First-principles data

low-density amorphous InGaZnO4 (5.53 g/cm³), O atom (bonded to 1 In, 1 Ga and 1 Zn; 3.58 Å from the defect) at an O vacancy (charge 0; the missing O was bonded to 2 In and 2 Ga; nearest metals Ga at 1.7 Å, In at 1.8 Å, In at 2.4 Å, Ga at 2.5 Å and In at 3.3 Å) by HSE06 on r2SCAN geometries (remark: such values missed their lab check; a learned potential made the glass) => nuclear quadrupole coupling constant C_Q of ¹⁷O 5.16 MHz
beta-Ga2O3 (C2/m), Mg on Ga's site, octahedral Ga site, charge -1, no free-carrier scattering, 1e20 defects/cm³, averaged over directions by PBEsol (partly with r2SCAN force constants) + T-matrix and Boltzmann transport (remark: the same calculation in r2SCAN missed its lab check on dopants that give free carriers) => phonon thermal conductivity at 300 K with the defect's mass mismatch but unchanged force constants 16.5 W/m·K
Σ11 (7 7 10)/(1 1 14)[1-10] asymmetric tilt grain boundary in bcc Mo by LAK + Landauer transport (remark: the same calculation in r2SCAN missed its lab check) => areal resistance 1.06 fΩ m², average electron reflection coefficient, incident from the (7 7 10) grain 54.7 %, average electron reflection coefficient, incident from the (1 1 14) grain 56.1 %, Landauer G/A 0.5246 ×10¹⁵ S/m²
amorphous In-Ga oxide (In:Ga = 2:1), In atom (neighbours O at 1.95, 2.03, 2.04 and 2.07 Å; nearest metal In at 3.12 Å; 4.68 Å from the defect) at an O vacancy (charge +1; the missing O was bonded to 2 In and 1 Ga; nearest metals Ga at 1.9 Å, In at 2.0 Å, In at 2.7 Å, In at 3.3 Å and In at 3.5 Å) by r2SCAN meta-GGA (remark: a learned potential made the glass; it may ionize in a larger cell; this form is never the stable one in HSE06) => site-projected s spin magnetisation (PAW sphere) 0.002 electrons, p component of the local spin magnetization in the PAW sphere 0.001 electrons, n_d↑ − n_d↓ in the atom's PAW sphere 0.000 electrons
near-interface dangling-bond defect on a C atom bonded to three Si atoms, in SiO2 on the polar (0001)/(000-1) surfaces of 4H-SiC, 1.0 Å into the 4H-SiC from its (000-1) carbon-face interface with SiO2 (interface 2) by HSE06 hybrid DFT (remark: one site in one model; this method failed its lab check) => defect level (0/-1) above E_V of 4H-SiC 1.77 eV, thermodynamic charge-transition level ε(0/-1) below the conduction-band minimum of 4H-SiC 1.37 eV, 0/-1 CTL referenced to the VBM of amorphous SiO2 4.12 eV, CTL (0/-1) depth below the a-SiO2 CBM 3.35 eV
amorphous Si46N32C26H28 (SiCN:H, [H] = 21 at.%), reaction Si-H + HF → Si-F + H2 of one molecule with one Si-H bond, at one 1.49 Å bond picked as typical, with the attacked Si bonded to H at 1.49, N at 1.87, C at 1.88 and C at 1.98 Å, and the leaving H to 1 Si by r2SCAN+rVV10 (remark: this method missed its lab check on reaction energies; the glass is a bond-switching model; this glass's gap and easiest reactions may be those of defects) => reaction energy ΔE (from the isolated molecule and bare glass, byproduct released as gas, negative if favorable) -1.52 eV
helium–cobalt neutral-atom pair in isolation, lowest state identified, negative values mean the cobalt end is negative by scalar-relativistic r2SCAN => μ(R = 0.25 Å) 1.32 D, μ(R = 0.3 Å) 1.46 D, μ(R = 0.35 Å) 1.63 D, μ(R = 0.4 Å) 1.80 D, μ(R = 0.45 Å) 1.95 D, μ(R = 0.5 Å) 2.06 D
dried a-SiO2 surface (strained, exposed Si, 1.4 free OH nm⁻²), gain peak (mostly the antisymmetric deformation of CH3 bonded to Si) in the infrared difference spectrum (after less before, reacting groups only, field normal to the surface, 20 cm-1 line width) of the step O-H* + SiMe3(NMe2) → O-SiMe3* + HNMe2, cell area 1.5 nm² by r2SCAN+rVV10 (remark: such values missed their lab check in r2SCAN+rVV10; one small patch, and a learned potential made the glass; the product may have lower forms) => harmonic vibrational frequency 1447 1/cm
anatase TiO2 with 2 B for Ti and 1 O vacancy in 12 formula units, lowest arrangement found, stress-free, space group P1, the ideal anatase cell's axes a ≤ b by DFT (PBEsol) (remark: not checked against measurements) => unit cell parameter a 3.782 angstrom, b-axis lattice constant 3.796 angstrom, unit cell parameter c 9.564 angstrom, unit-cell volume per formula unit (V/Z) 34.31 Å³, max. cell-angle deviation from 90° 1.4 degrees
tin–tantalum neutral-atom pair in isolation, lowest electronic state found, relative to the separated-atom limit by scalar-relativistic ωB97M-V (remark: not checked against measurements; lacks spin-orbit coupling, which matters here) => pair interaction energy at an interatomic distance of 1.8 Å 9.038 eV, pair interaction energy at an interatomic distance of 2 Å 2.522 eV, pair interaction energy at an interatomic distance of 2.2 Å -0.306 eV, pair interaction energy at an interatomic distance of 2.4 Å -1.388 eV
N_O in a stack of (010)-oriented m-ZrO2 between (001)-oriented TiN electrodes with an O excess of 5.5 nm⁻², interface #1, 0.7 Å from the electrode's outermost atomic layer, first shell of 1 Ti and 2 Zr, 9.2×10¹³/cm² by HSE06 hybrid DFT (remark: one site in one model; the defect moves or rebonds away from this site; includes another atom's leaving its site; includes a wider rearrangement of the stack; only its sign was checked against measurements) => shift of the metal/oxide barrier for electrons (positive toward higher effective work function) 0.03 eV
the aqueous half-reaction [MoOF4(H2O)]⁻ + H⁺ + e⁻ ⇌ [MoF4(OH)(H2O)]⁻ by ωB97M-V/SMD//B3LYP-D4 with no outer waters (remark: this method missed its lab check; the method's mean absolute error on like measurements is 0.49 V) => standard reduction potential vs. SHE -0.34 V
gaseous MoCl2Br3, name: tribromodichloromolybdenum by PBE0-D3(BJ)//ωB97X-D3(BJ) (remark: not checked against measurements; a ground state's spin is unsure) => adiabatic IP 8.89 eV
CCH2CH2CCCHCHC(a) → CCHCH2CCCHCHC(a) + H(a) on the Ru(0001) facet by r2SCAN+rVV10//rev-vdW-DF2 (remark: not checked against measurements) => ΔE_rxn (species adsorbed separately) -0.20 eV
(0001) face of beta-Si3N4 bearing 6.0 NH2 and 6.0 NH species per square nanometre, surface N atom (bonded to 2 H and Si, and to C of the adsorbate; donating 2 H bonds to N; 0.1 Å below the adsorbate-free surface's top heavy atom) beside intact adsorbed hexafluoroacetylacetone (enol), at a coverage of 0.67/nm² by r2SCAN+rVV10 (remark: at best metastable, as a reacted form is lower) => N-H bond length (min) 1.03 angstrom, length of the longest nitrogen–hydrogen bond 1.04 angstrom, d_N-Si 1.84 angstrom, N–C(ads) bond length 1.55 angstrom, H···N length of the shortest donated hydrogen bond 1.85 angstrom
the gas-phase dissociation GaMe3(NMe3) → GaMe2(NMe3) + CH3 by B2GP-PLYP-D3(BJ)//ωB97X-D3(BJ) (remark: not checked against measurements) => bond dissociation energy (BDE) at 0 K 3.32 eV
hydroxylated wurtzite ZnO(0001), with 5.6 bridging OH per nm², after replacing 5.5 OH per nm² by F, reaction OH(surface) + 1/2 F2(g) → F(surface) + 1/2 O2(g) + 1/2 H2(g), 1.08 nm² cell by HSE06//r2SCAN+rVV10 (remark: not checked against measurements; the polar slab has an unscreened field) => coverage-averaged reaction energy, 0 → this coverage -0.69 eV
bare (0001) surface of α-Al2O3, etch step Cl2(g) → Cl (on 1 Al) + Cl (on 1 O) (Cl2 breaking its Cl-Cl bond), 1.37 nm² surface cell by transition-state theory on r2SCAN+rVV10 (remark: not checked against measurements) => base-10 logarithm of the forward rate per unoccupied site in s⁻¹, from the gas at 1 Torr, 250 °C 4.3, base-10 logarithm of the forward rate per unoccupied site in s⁻¹, from the gas at 1 Torr, 600 °C 3.6, log10 of the surface reaction rate constant in s⁻¹ at 25 °C, from the adsorbed state 5.7, log10 of the surface reaction rate constant in s⁻¹ at 250 °C, from the adsorbed state 8.5, log10 of the surface reaction rate constant in s⁻¹ at 600 °C, from the adsorbed state 10.1
beryllium oxide (P6_3mc, no. 186), I_2 stacking fault on (0001), normal strain of −3% across the plane (negative = compressive), σ_⊥ held at the resulting value and its work included by LDA on r2SCAN geometries => −eΔφ across the fault, going toward the cation face (φ = electrostatic potential) -0.373 eV
SiCl on Si-terminated tetragonal MoSi2(112) with 14.5 preadsorbed O atoms per nm², surface cell area 1.24 nm² by rev-vdW-DF2 (remark: this method missed its lab check on clean surfaces; the surface itself rearranges; the layer rearranges into a higher form than its reference, and a lower one may exist; the layer has a lower arrangement that the search missed; may include a further rebuilding of the surface) => formation energy relative to SiH4(g), HCl(g) and H2(g) -0.46 eV, weakening of adsorption relative to the clean surface (positive if weaker) 0.64 eV
Ti-doped rocksalt Al0.67Sc0.33N with Ti on 12.5% of cation sites and charge-compensating cation vacancies on 4.17%, relaxed lattice parameters and positions (zero stress), one Al24Sc16Ti6N48 SQS, no configurational averaging by r2SCAN+rVV10 => N effective coordination number 5.5, mean bond length at N sites 2.096 angstrom
polar orthorhombic (Pca21) ZrO2 with Yb on 6.25% of the cation sites and compensating vacancies on 1.56% of the O sites, stress-free, one quasi-random Zr30Yb2O63 cell by r2SCAN+rVV10 => mean net Bader charge of Yb 2.20 e, mean net Bader charge of Zr 2.69 e, mean net Bader charge of O -1.35 e
ε-Au3In, cell chosen so that a < b by DFT (PBEsol) => unit-cell parameter a 4.7198 angstrom, b lattice parameter 5.8796 angstrom, unit-cell parameter c 5.1584 angstrom [measured: a = 4.746, b = 5.864, c = 5.168 Å (diffraction, on the paper's own axes)]
Sc-substituted wurtzite GaN (33.3% cation-site substitution), (0001) film, -3% biaxial strain, Ga32Sc16N48 SQS cell, homogeneous polarization switching via the h-BN-like structure by HSE06 on r2SCAN+rVV10 geometries => computed E_g (at the transition state) 3.13 eV
aluminum nitride (P6_3mc, no. 186), knocked-on aluminum atom, one trajectory in a 192-atom wurtzite supercell at 0 K, primary knock-on atom bound to 4 N and given 61.6 eV of kinetic energy, impulse approx. 3° from [11-20] and 33° from aiming at a bonded neighbour, launch line offset 0.2 Å from the Al atom 3.1 Å ahead by r2SCAN molecular dynamics => ΔE_pot at 3.22 fs (relative to the pristine crystal) 6.49 eV, ΔE_pot at 4.87 fs (relative to the pristine crystal) 13.13 eV, ΔE_pot at 7.24 fs (relative to the pristine crystal) 15.35 eV, ΔE_pot at 10.62 fs (relative to the pristine crystal) 23.99 eV, ΔE_pot at 16.82 fs (relative to the pristine crystal) 26.06 eV, ΔE_pot at 24.48 fs (relative to the pristine crystal) 28.03 eV
dimerized Ge(100)-(2×1) surface saturated with one H atom per dimer atom, reaction SiH4 → SiH3* + H*, cell footprint 1.28 nm², gas pressure set to 10 Pa by transition-state theory on rev-vdW-DF2//r2SCAN+rVV10 (remark: this method missed its lab check on sticking probabilities; with estimated vibrations) => lg(k/s⁻¹) for the reaction starting from the adsorbed state, 250 °C -3.4
adsorbate-free Si(100) with buckled Si-Si dimers in a p(2×2) arrangement, O atom (in C2H5O; bonded to C, and to Si of the surface) of reacted Si(OEt)4 (split into C6H15O3Si (on Si) and C2H5O (on Si)), at a coverage of 0.85/nm² by r2SCAN+rVV10 (remark: other products may be lower) => d_O-C 1.42 angstrom, distance from adsorbate O to the bonded surface Si atom 1.67 angstrom, height above the topmost non-hydrogen atom of the adsorbate-free surface 1.2 angstrom
aqueous cleavage of the Si-N bond of Si(OH)2-NH in the ring Si(OH)2NH(SiH2NH)2 (a cluster model of silicon nitride) by HF with H3O⁺, explicit solvation by 3 extra waters, 1 molar etchant in preassociated form, associative channel, distinct from the lowest channel identified by r2SCAN-D4/SMD//B3LYP-D4 (remark: this method missed its lab check; rough, as a constrained structure stands in for a saddle; ωB97M-V's Si-N barriers are far below those from measured etch rates) => effective activation Gibbs energy at 25 °C (maximum rise above the lowest preceding minimum, reactants included) 23.4 kJ mol⁻¹
gas-phase dissociative ionization e⁻ + Sc(vinyl)Cl2 → ScCl2 + C2H3⁺ + 2 e⁻ by CCSD(T)//ωB97X-D3(BJ) (remark: not checked against measurements) => minimum energy thermochemically required for the reaction at 0 K 12.51 eV
monoclinic HfO2(001) on amorphous SiO2, Hf atom (bonded to 6 O at 1.94 to 2.20 Å; 2.1 Å from the defect's centre; 1.2 Å into the monoclinic HfO2 from the interface) at an O vacancy with added 2 H (charge +4; 1.6 Å into the monoclinic HfO2 from the interface) in a stack by PBEsol ΔSCF on HSE06 geometries (remark: atoms' shifts narrowly missed their lab check; one small model of the interface; the passivant doesn't stay bonded at the defect; a final state kept from drawing electrons into an empty level; the frozen core made Hf's shifts 21% too large in test molecules) => ΔBE (Hf 4f, same atom, with defect minus without) 1.49 eV, initial-state term of ΔE_B(Hf 4f) relative to the same atom in the defect-free model 1.51 eV, core-hole screening contribution to the Hf 4f shift with respect to the same atom in the absence of the defect -0.02 eV
wurtzite Al0.67Sc0.33N with Mg on 8.33% of the cation sites and Ti on 8.33% of the cation sites, stress-free, one quasi-random Al24Sc16Ti4Mg4N48 cell by DFT (PBEsol) (remark: the same calculation in r2SCAN+rVV10 missed its lab check) => high-frequency dielectric constant perpendicular to the c axis 5.87, high-frequency dielectric constant parallel to the c axis 6.39
(Y, H) co-doped rutile TiO2 (1 Ti-site Y and 1 interstitial H in 16 f.u.), most stable ordering identified (P1), optimized at zero stress, undistorted rutile axes labeled so that a ≤ b by DFT (PBEsol) (remark: not checked against measurements; the rutile cell can't hold a distortion that may lower it; undoped rutile TiO2 comes out much too soft; includes local shifts around the defects) => mean polar displacement Δ_Ti along a 0.021 angstrom, b component of the average Ti polar displacement 0.019 angstrom, mean Ti polar displacement ⟨u_c⟩ 0.042 angstrom